C2F4 (No. 14) (at 2 GPa) was studied in r2SCAN+D3(BJ), where its min. optical phonon freq. at Γ (imag. as negative) equals 74.55 cm-1.

Within PBEsol+DMFT, BaSr2NiO4 (No. 15) (at 2.5 GPa) is found to have a computed band gap of 2.7 eV.

Y2CuO2 (No. 139) was studied in PBEsol, where its DOS near EF (about ±0.2 eV) equals 0.224 states/eV per atom, its shear modulus (VRH average) equals 29.03 GPa, its VRH-averaged elastic modulus E equals 77.84 GPa, its single-crystal elastic constant C11 equals 148.2 GPa, its single-crystal elastic constant C12 equals 70.78 GPa and its single-crystal elastic constant C13 equals 42.51 GPa.

Within OFR2, CdSnAsSb (No. 160) (+1.5% uniaxial strain along [0001]) is found to have a V/N of 31 Å3/atom.

Within PBEsol, In3PSb2 (P3m1) is found to have a DOS near EF (about ±0.2 eV) of 0.059 states/eV per atom, a shear modulus (VRH average) of 22.16 GPa, a VRH-averaged elastic modulus E of 57.63 GPa, a single-crystal elastic constant C11 of 80.47 GPa, a single-crystal elastic constant C12 of 33.33 GPa and a single-crystal elastic constant C13 of 28.69 GPa.

ZnCdTe2 (No. 8) was studied in PET-MAD-S 1.6+D3(BJ) (machine-learned potential), where its highest Γ-point phonon frequency of the simulation cell equals 181.8 cm-1.

GaAl2N3 (P-3m1) (at 8 GPa) was studied in LDA, where its computed band gap equals 3.2 eV. Experimentally, GaAl2N3 (alloy, P63mc) has a band gap of 4.87 eV (film, optical transmittance and reflectance).

L12-ordered Cu3Ag was studied in PET-MAD-S 1.6 (machine-learned potential), where its E_form equals 0.1 eV per atom.

W2MoSnC4 (No. 156) was studied in r2SCAN, where its calculated density equals 9.904 g/cm^3, its mean nearest-neighbour distance equals 2.068 Å, its lattice parameter a equals 3.544 Å, its cell parameter along the c axis equals 9.714 Å and its mean bond length between the Sn site and its 4 nearest neighbours equals 2.186 Å.

WRh2 (No. 71) was studied in PET-OMat-S (machine-learned potential), where its V/N equals 15 Å3/atom.

NaLi2BiI6 (No. 146) (+3% biaxial strain in the (0001) plane, other dimensions held) was studied in PET-OMat-S (machine-learned potential), where its total energy per atom referenced to zero strain equals 6.626 meV/atom and its mean in-plane normal stress in the tension-positive convention equals 0.894 GPa.

Zn4Cu4As3P (I4mm) was studied in HISS, where its DOS near EF (about ±0.4 eV) equals 0.168 states/eV per atom.

Mg2SeTe (I-42d) (+2.4% biaxial strain in the (001) plane) was studied in HSE06+BSE, where its real part of the complex refractive index at 589 nm with excitonic effects equals 2.589.

Within PBEsol, LiK2AlCl6 (No. 225) is found to have a polycrystalline Poisson's ratio ν (Hill average) of 0.261, a longitudinal sound speed in the polycrystalline material of 4.520 km s⁻¹, a vt (polycrystal) of 2.569 km s⁻¹ and a Debye temperature (elastic) of 300.3 K.

AlB3PNAs2 (Cm) was studied in GFN1-xTB (tight binding) (remark: doubtful: the cell and its end members may not have kept one structure), where its excess enthalpy over a mechanical mixture of Cmm2 AlB3P2As2 and Cmm2 AlB3N2As2 equals 84.60 meV/atom.

Pd7Cu (No. 225) was studied in PET-OMat-S (machine-learned potential), where its longitudinal sound speed in the polycrystalline material equals 4.228 km s⁻¹, its vt (polycrystal) equals 1.852 km s⁻¹ and its Debye temperature (elastic) equals 252.9 K.

CuInSn (No. 131) was studied in PET-MAD-S 1.6 (machine-learned potential), where its single-crystal elastic constant C44 equals 18.12 GPa, its polycrystalline Poisson's ratio ν (Hill average) equals 0.345, its longitudinal sound speed in the polycrystalline material equals 3.449 km s⁻¹, its vt (polycrystal) equals 1.678 km s⁻¹ and its Debye temperature (elastic) equals 201.9 K.

AuCd2AlSe4 (No. 121) was studied in PBEsol, where its shear modulus (VRH average) equals 15.87 GPa, its VRH-averaged elastic modulus E equals 43.75 GPa, its single-crystal elastic constant C11 equals 74.19 GPa, its single-crystal elastic constant C12 equals 53.46 GPa and its single-crystal elastic constant C13 equals 52.79 GPa.

Within MACE-MPA-0+D3(BJ) (machine-learned potential), ZnAsSe2S (P-1) is found to have a min. optical phonon freq. at Γ (imag. as negative) of 49.65 cm-1.

Within LDA, SrCaMg4In2Sn2 (No. 38) (remark: doubtful: it includes the strain energy of another functional's geometry) is found to have an E_form of -0.4 eV per atom.

Within PET-OMat-S (machine-learned potential), Mg2CdZn3Te6 (No. 156) is found to have a bulk modulus B0 of 38 GPa.

Zr3TiO8 (No. 215) (+1.6% biaxial strain in the (001) plane) was studied in r2SCAN, where its min. optical phonon freq. at Γ (imag. as negative) equals 119.8 cm-1, its mean electronic dielectric constant ε∞ equals 5.327, its direction-averaged n(0) equals 2.308 and its refractive index difference ne − no equals 0.004.

Within HLE17, PbSi3C3Sn (No. 6) is found to have a DOS near EF (about ±0.2 eV) of 0.309 states/eV per atom.

Within PBEsol, Mn2FeGe (No. 216) (remark: doubtful; without LO-TO splitting) is found to have an ω_max(Γ) of 298 cm-1.